When BaHg2Tl (Pnma) (no spin) is calculated with r²SCAN, the V/N is 31.8 A^3/atom.

When Ca2Ni2In (C2/c) is calculated with r²SCAN, the V/N is 20.8 A^3/atom.

We ran r2SCAN+rVV10 on BiScS3 (Pnma) and found that its V/N is 23.2 A^3/atom.

We ran r2SCAN+rVV10 on Zn2Sn2SbAs3 (C2) and found that its V/N is 26.4 A^3/atom.

We ran r2SCAN+rVV10 on perovskite SrSnO3 (Pnma) and found that its V/N is 13.1 A^3/atom. In experiments on it, the volume is 13.07 Å³/atom (diffraction).

We ran r²SCAN on Sc2NS (R-3m) and found that its V/N is 14.3 A^3/atom.

When zinc-blende GaN (F-43m) is calculated with r2SCAN+rVV10, the V/N is 11.3 A^3/atom. In the lab, GaN (P63mc) shows a volume of 11.52 Å³/atom (diffraction).

We ran r2SCAN+rVV10 on CdZn4Te4S (I-4) and found that its V/N is 27.2 A^3/atom.

When Fe7Al12 (P-1) is calculated with r²SCAN, the V/N is 13.5 A^3/atom.

We ran r²SCAN on Na3HgF7 (P1) and found that its V/N is 17.1 A^3/atom.

When CaCdGe (P-62m) is calculated with r²SCAN, the V/N is 22.9 A^3/atom.

When PrThCo4 (R3m) is calculated with r²SCAN, the V/N is 16.5 A^3/atom.